Calculated properties

Formula  Symmetry  Case  Method  Cell volume per atom [Å³/atom]  experiment
trigonal In2Ga2Sb3As  P3m1  -  HSE03  30.6  -
trigonal Cu2Al3  P-3m1  uniaxially strained by +2% along [11-20]  vdW-DF-cx  15.0  -
orthorhombic Ga2Al2PSb3  Fmm2  -  MS2  26.5  -
tetragonal Na2LiGaI4  I4/mmm  -  WC  31.4  -
monoclinic MgPb3SeSTe2  Pm  -  GGA-PBEsol  30.4  -
BaCuAl2  R-3m  -  r²SCAN  24.8  -
orthorhombic Hg3MgS2Se2  Cmm2  -  r²SCAN  26.9  -
tetragonal LaPt2Si2  I4/mmm  -  r²SCAN  18.4  -
GaAl2N3  Imm2  at 3 GPa  r²SCAN  10.6  -
monoclinic CaInAlCl4F2  C2  -  r²SCAN  24.7  -
trigonal Mg5ZnO6  P-3m1  P = 10 GPa  PET-MAD-S 1.6+D3(BJ) (machine-learned potential)  8.7  -
MgK2ZnF6  Fm-3m  -  GGA-PBEsol  13.0  -
tetragonal beryllium oxide  I4/m  -  PET-OMat-S+D3(BJ) (machine-learned potential)  8.0  BeO (P63mc): volume = 6.90 Å³/atom (diffraction)
hexagonal Ti6LiAs2  P-62m  -  GGA-PBEsol  15.4  -
La2Pb2SO3Cl2  Pm  -  r²SCAN  24.1  -
LaNaSeTe  R-3m  -  HSE  32.1  -
orthorhombic SrClI  Pnma  -  r2SCAN+rVV10  30.6  -
tetragonal Tl2CuAgS2  P-4m2  -  vdW-DF-C09  21.7  -
monoclinic Zn3Ag5Al4  Cm  -  GGA-PBEsol  15.5  -
orthorhombic BeHgZnSe3  Imm2  -  PET-OMAD-S (machine-learned potential)  22.3  -
trigonal SnZr3STe7  P3m1  -  rVV10  31.1  -
orthorhombic Ba3SrO8  Immm  -  GGA-PBEsol  15.5  -
monoclinic cadmium pyrophosphate  C2/m  -  r2SCANh  12.4  Cd2P2O7 (P-1): volume = 12.12 Å³/atom (292 K, diffraction)
tetragonal Ba2SrAg  P4mm  -  HSEsol+SOC  44.7  -